## NiAuIn (space group Imma)
BLYP results
DOS within ~0.2 eV of EF: 0.381 states/eV per atom

## monoclinic NiC2N2SeS (space group Cm), uniaxially strained by +3% along [010], zero transverse strain
DFT-LDA results
maximum atom-resolved spin moment: 1.236 μ_B

## tetragonal Y3Ag2Ga (space group P4/mmm)
HSE06 hybrid DFT results
theoretical Eg: 0.00 eV

## triclinic CdHg5S2Se4 (space group P1), +1% biaxial strain parallel to (001)
GGA-PBEsol results
remark: without LO-TO splitting
highest Γ-point phonon frequency: 260 cm⁻¹

## ScIn2N3 (space group P3m1)
MGGAC results
theoretical Eg: 1.16 eV

## In3Ga2As4Sb (space group R3m), +2% biaxial strain in the (0001) plane
r2SCAN meta-GGA results
softest optical mode frequency at q = 0 (negative if unstable): 30.53 cm⁻¹

## Ti3Ag (space group Pm-3n), -3% biaxial strain in the (001) plane
EAM (force field) results
volume per atom: 17.6 A^3/atom
measured: unstrained Ti3Ag (P4/mmm): volume 17.31 Å³/atom (diffraction)

## hexagonal CrIr5 (space group P-62m)
r2SCAN meta-GGA results
ΔHf: -0.06 eV per atom

## orthorhombic NbMo4Si (space group Amm2)
HSE06 hybrid DFT results
bulk modulus B: 251 GPa

## V4Ga2CN (space group P-3m1)
optB88-vdW results
remark: doubtful: the average over energy may be far from the value at the Fermi level itself, and can even change the other way
DOS within ~0.2 eV of EF: 0.660 states/eV per atom

## monoclinic Ag6Zn (space group C2/m)
rev-vdW-DF2 results
DOS within ~0.2 eV of EF: 0.281 states/eV per atom

## monoclinic NaPSe3 (space group C2/m)
HSE06 hybrid DFT results
lattice constant a: 11.79 Å
unit-cell parameter b: 8.185 Å
c-axis length: 6.909 Å
ρ_calc: 3.490 g/cm³
average nearest-neighbor distance: 2.344 Å
β angle of the conventional unit cell: 123.8 deg